- orthorhombic Si4C3Ge [Amm2]: r2SCAN computed band-gap energy 0.00 eV
- monoclinic Sn4S5Se3 [Cm], at a pressure of 2 GPa: LDA computed band-gap energy 0.28 eV; vs observed: SnS1.25Se0.75 (alloy, P-3m1) at ambient pressure: optical gap = 1.71 eV (300 K, piezoreflectance)
- tetragonal ScNbO4 [P-4m2], at a pressure of 4 GPa: GW (G0W0 from PBE) computed band-gap energy 2.90 eV; vs observed: ScNbO4 (monoclinic wolframite-type, P2/c) at ambient pressure: band gap = 4.8 eV (powder, UV-vis diffuse reflectance)
- Cd3Zn4S4Se3 [R3m]: PBE computed band-gap energy 0.77 eV
- orthorhombic WV3O8 [Cmmm]: optB88-vdW+U (remark: doubtful: so small a gap may close between the k-points) computed band-gap energy 0.06 eV
- monoclinic Co2PtNi [C2/m]: SCAN computed band-gap energy 0.00 eV
- tetragonal SrBaZr2O6 [P4/mmm]: HSE06 computed band-gap energy 4.73 eV
- ScBiMn2O6 [R3], +3.6% uniaxial strain along [0001]: PBE0 computed band-gap energy 1.52 eV
- trigonal Zr2HfN3 [P-3m1]: revPBE computed band-gap energy 0.00 eV
- α-cristobalite SiO2, -1.5% [001] uniaxial strain: HSE06@PBE computed band-gap energy 7.34 eV; vs observed: unstrained SiO2 (amorphous, fused silica): band gap = 8.9 eV
- CaTiO3 [Amm2]: PBE0 computed band-gap energy 4.53 eV; vs observed: CaTiO3 (Pnma): band gap = 3.6 eV (approximate)
- zinc-blende SnC, -0.8% [110] uniaxial strain: PBEsol computed band-gap energy 0.78 eV
- orthorhombic MgFeCr4O8 [Imm2], under uniaxial strain of +1.5% in the [100] direction, other dimensions fixed: PBEsol computed band-gap energy 0.00 eV
- tetragonal Sc6GaAlC2 [P4/mmm]: PW91 computed band-gap energy 0.00 eV
- monoclinic NbTa3P4 [Pm]: PW91 computed band-gap energy 0.00 eV
- orthorhombic WMoTe4 [Pmmn], under uniaxial strain of +1.5% in the [001] direction, other dimensions fixed: HSE06@PBE computed band-gap energy 1.14 eV